When PtSnV₂S₈ (P3m1, no. 156) is calculated with HSE06, the largest atomic spin magnetic moment is 1.304 Bohr magnetons.
When NbLa₂AsO₈ (I4̄m2, no. 119) (under biaxial strain of +2% in the (100) plane) is calculated with BEEF-vdW, the strain energy per atom is 8.635 meV atom⁻¹ and the avg. in-plane stress (+ = tension) is 4.279 GPa.
When VWSiGe (Pmm2, no. 25) is calculated with PBEsol, the lowest zone-centre optic mode frequency (negative when imaginary) is 82.62 1/cm, the λ is 0.427 and the electronic MFP λe (T = 300 K) is 5.324 nm.
We ran PBEsol on W5Nb3 (P-4m2) and found that its ΔHf is 0.16 eV atom⁻¹.
When 2H-WSe₂ is calculated with PET-OMAD-S+D3(BJ) (machine-learned potential), the mean atomic volume is 18.8 Å³ per atom. In experiments on it, the volume is 20.15 Å³/atom (diffraction).
We ran PET-MAD-S 1.6 (machine-learned potential) on Al₂V₃Ti₃C₄ (P3̄m1, no. 164) and found that its ΔHf is -0.76 eV atom⁻¹.
We ran PET-OMat-S (machine-learned potential) on δ-WN (+5.4% shear deformation between [11̄00] and [112̄0]) and found that its strain energy per atom is 19.54 meV atom⁻¹ and its tangential stress is 10.66 GPa.
When Ga₂RhMg₃ (Immm, no. 71) is calculated with PBEsol, the lowest zone-centre optic mode frequency (negative when imaginary) is 74.72 1/cm.
When In₃Ru (P4₂/mnm, no. 136) (under uniaxial strain of +1.6% in the [110] direction) is calculated with r²SCAN, the calculated lowest direct band-gap energy E_dir is 0.672 eV.
We ran r2SCAN+D3(BJ) on TaSn₂Se₄Te₂ (P3m1, no. 156) and found that its lowest zone-centre optic mode frequency (negative when imaginary) is 15.85 1/cm.
When Ni₆NbGe (P6̄m2, no. 187) is calculated with PBEsol, the single-crystal elastic constant C33 is 381.1 GPa, the single-crystal elastic constant C44 is 53.86 GPa, the VRH Poisson's ratio is 0.344, the longitudinal sound velocity vl (polycrystalline) is 5.918 km s⁻¹, the vt (polycrystal) is 2.887 km s⁻¹ and the elastic Debye temperature θD is 428.5 K.
When rocksaline MoMgN₂ is calculated with PET-OMat-S (machine-learned potential), the mean atomic volume is 9.8 Å³ per atom. Experiment gives it a volume of 9.68 Å³/atom (298 K, diffraction).